DFT results

Compound  Space group  Functional  Volume per atom [Å3/atom]  measured
C24H14  P21/c  r2SCAN+rVV10  9  volume 9.60 Å³/atom (296 K, diffraction)
Li7Ba2  R-3m  r2SCAN meta-GGA  32  -